First-principles data

Compound & Symmetry & Case & Functional & Remark & Result & observed \\
\hline
GaSn2Bi & I-42d & face: (0 0 1) & a learned potential, on slabs that it relaxed and DFT didn't & - & mean surface energy of the equilibrium shape, from slabs that a learned potential relaxed and DFT didn't 0.59 J/m²; share of the equilibrium shape on its main form of face, from slabs that a learned potential relaxed and DFT didn't 56 %; flatness of the equilibrium shape, from slabs that a learned potential relaxed and DFT didn't 1; elongation of the equilibrium shape, from slabs that a learned potential relaxed and DFT didn't 1.01; sphericity of the equilibrium shape, from slabs that a learned potential relaxed and DFT didn't 0.95; share of the equilibrium shape on {001}, from slabs that a learned potential relaxed and DFT didn't 9 % & - \\
Ag2GeLi2O8SiZn2 & P1 & - & hybrid DFT (HSE06) & - & calculated least direct gap 3.34 eV; calculated band gap with spin-orbit coupling 2.76 eV; density 5.08 g/cm³; energy above competing phases 20 meV/atom & - \\
O4Y3 & R-3m & spin polarization neglected & r²SCAN+rVV10 & - & volume 13.7 Å³ per atom & - \\
Cu7O32RuV8 & C2/m & - & r²SCAN+U+rVV10 & the magnetic order is undecided & largest atomic moment 0.71 μB; magnetisation 0.02 T; lead of parallel spins over the best other order -1 meV per magnetic atom & - \\
BiF3O3Rh2 & P31m & - & r²SCAN+rVV10 & - & volume 13.4 Å³ per atom & - \\
VS2 & I-4m2 & - & DFT (r2SCAN) & - & density 3.49 g/cm³; energy above competing phases 63 meV/atom; cohesive energy 4.51 eV/atom; states at Fermi level 0.37 per eV per atom & - \\
KSr2NF2 & P-3m1 & - & DFT (r2SCAN) & - & shear modulus 31 GPa; Young's modulus 77 GPa & - \\
Zr & C222_1 & - & DFT (r2SCAN) & - & energy of formation 0.07 eV per atom & - \\
Cl6MgZr & P-31c & - & r²SCAN+rVV10 & - & bulk modulus 17 GPa & - \\
B2Ir2K & I4/mmm & - & DFT (r2SCAN) & - & volume 18.2 Å³ per atom & - \\
Li4O6TeZn & Fdd2 & (011) surface plane & DFT (r2SCAN) & may be polar & surface energy 0.95 J/m² & - \\
CaGe2O12SnTi4 & Pmmn & - & DFT (r2SCAN) & - & energy of formation -2.66 eV per atom & - \\
LiO3Ta & Pnma & (011) surface plane & the study of adsorption in HSE06+D4 (starting from r²SCAN's structures) & - & adsorption energy of CO by HSE06+D4 -0.41 eV & - \\
In5IrSm3 & P-62m & - & DFT (r2SCAN) & - & volume 24.8 Å³ per atom & - \\
La3O6Ti & Cmc2_1 & (221) surface plane & r²SCAN+U+rVV10 & - & surface energy 0.87 J/m² & - \\
Ga2S3 & R-3m & - & r²SCAN+rVV10 & - & volume 18.9 Å³ per atom & Ga2S3 (Cc): volume 21.34 Å³/atom (294 K, diffraction) \\